{"compound": "rhombohedral Al5As2NP2", "space_group": "R3m, rhombohedral", "method": "GGA-PBEsol", "computed band gap [eV]": 0.0}
{"compound": "cubic HfLiNbO6Sr", "space_group": "F-43m, cubic", "method": "HSE", "computed band gap [eV]": 4.0}
{"compound": "rhombohedral Ni3PtSe6", "space_group": "R3, rhombohedral", "method": "PBEsol+SOC", "computed band gap [eV]": 0.0}
{"compound": "tetragonal CoHfPd2", "space_group": "P4/mmm, tetragonal", "method": "PBEsol+DMFT", "computed band gap [eV]": 0.0}
{"compound": "Bi3SbSeTe5", "space_group": "R3m", "system": "+3% biaxial strain in the (0001) plane", "method": "HSE06+D3", "computed band gap [eV]": 0.6}
{"compound": "rhombohedral AuNi", "space_group": "R-3m, rhombohedral", "method": "PBEsol+SOC", "computed band gap [eV]": 0.0}
{"compound": "orthorhombic Ag2S2SnTe", "space_group": "Cmc21, orthorhombic", "system": "+0.5% [100] uniaxial strain", "method": "SCAN0", "computed band gap [eV]": 2.0}
{"compound": "monoclinic CoNiSi2", "space_group": "P21, monoclinic", "system": "using the CoPtSi2 cell parameters", "method": "GGA-PBEsol", "computed band gap [eV]": 0.0}
{"compound": "tetragonal AsTa", "space_group": "I41md, tetragonal", "system": "-1% [100] uniaxial strain", "method": "r²SCAN", "computed band gap [eV]": 0.0}
{"compound": "cubic Au3LaO4", "space_group": "Pm-3n, cubic", "method": "AM05", "computed band gap [eV]": 0.0}
{"compound": "rhombohedral Ag3KRb2Sb2", "space_group": "R-3m, rhombohedral", "system": "biaxial ε_∥ = +1%, (10-10) plane", "method": "HSE", "computed band gap [eV]": 1.9}
{"compound": "tetragonal C2CoHf", "space_group": "P4/nmm, tetragonal", "method": "SOGGA", "computed band gap [eV]": 0.0}
{"compound": "tetragonal InSn2Zn2", "space_group": "I4/mmm, tetragonal", "method": "r²SCAN+SOC", "computed band gap [eV]": 0.0}
{"compound": "orthorhombic AcBa2Br2LaO4", "space_group": "Amm2, orthorhombic", "system": "using the Ba2LaAcO4I2 cell parameters", "method": "GGA-PBEsol", "computed band gap [eV]": 3.0}
{"compound": "orthorhombic AgAu2Pb", "space_group": "Cmc21, orthorhombic", "system": "using the AgAu2Sn cell parameters", "method": "HISS+SOC", "computed band gap [eV]": 0.0}
{"compound": "Si3Ge5O16", "space_group": "P1", "system": "at 6 GPa", "method": "HSE12", "computed band gap [eV]": 6.7}
{"compound": "orthorhombic BrC7F4N", "space_group": "Pna21, orthorhombic", "system": "under 3 GPa", "method": "HSE06+D3", "computed band gap [eV]": 4.1}
{"compound": "orthorhombic Br2I2Ti", "space_group": "Cmmm, orthorhombic", "method": "HSE06+D3", "computed band gap [eV]": 1.3}
{"compound": "orthorhombic Cu2HfMnS4", "space_group": "Fmm2, orthorhombic", "method": "mBEEF", "computed band gap [eV]": 1.6}
{"compound": "In3GaN4", "space_group": "R-3m", "method": "GGA-PBEsol", "computed band gap [eV]": 0.3}
{"compound": "trigonal BiGeLiSe3", "space_group": "P3m1, trigonal", "method": "MS2", "computed band gap [eV]": 1.0}
{"compound": "monoclinic Cd2MgTe3", "space_group": "Cc, monoclinic", "system": "-0.5% [010] uniaxial strain", "method": "MN12-SX", "computed band gap [eV]": 2.1}
{"compound": "orthorhombic PdRb2S2", "space_group": "Cmc21, orthorhombic", "method": "PBE0", "computed band gap [eV]": 3.0}
{"compound": "tetragonal AlRu5Ti4", "space_group": "P4/mmm, tetragonal", "method": "SG4", "computed band gap [eV]": 0.0}
{"compound": "tetragonal CSi", "space_group": "P-4m2, tetragonal", "system": "biaxial ε_∥ = -0.5%, (001) plane", "method": "HSE", "computed band gap [eV]": 0.0, "experiment": "unstrained CSi (8-layer polytype, P63mc): band gap = 2.8 eV (optical)"}
{"compound": "alpha-OPb", "method": "TASK", "computed band gap [eV]": 2.4, "experiment": "band gap = 1.92 eV (α-OPb litharge, tetragonal)"}
{"compound": "Cd5Hg2STe6", "space_group": "Cm", "system": "-1.2% biaxial strain in the (001) plane", "method": "GW (G₀W₀@r²SCAN)", "computed band gap [eV]": 1.0}
{"compound": "orthorhombic GePb2SSn2Te4", "space_group": "Imm2, orthorhombic", "system": "biaxial ε_∥ = -1%, (001) plane", "method": "optB86b-vdW", "computed band gap [eV]": 0.5}
{"compound": "tetragonal CO2", "space_group": "P42/mnm, tetragonal", "system": "under 6 GPa", "method": "DSH", "computed band gap [eV]": 11.4}
{"compound": "Cr3Si-type AlMo3", "system": "biaxial ε_∥ = +2.25%, (111) plane", "method": "GGA-PBEsol", "computed band gap [eV]": 0.0, "experiment": "unstrained AlMo3 (A15, Pm-3n): band gap = 0 eV (a metal, no gap)"}
{"compound": "rhombohedral GeNiO3", "space_group": "R32, rhombohedral", "method": "HSE", "computed band gap [eV]": 3.5}
{"compound": "trigonal CGe6Si5", "space_group": "P3m1, trigonal", "system": "-1.5% [0001] uniaxial strain", "method": "HSE", "computed band gap [eV]": 0.0}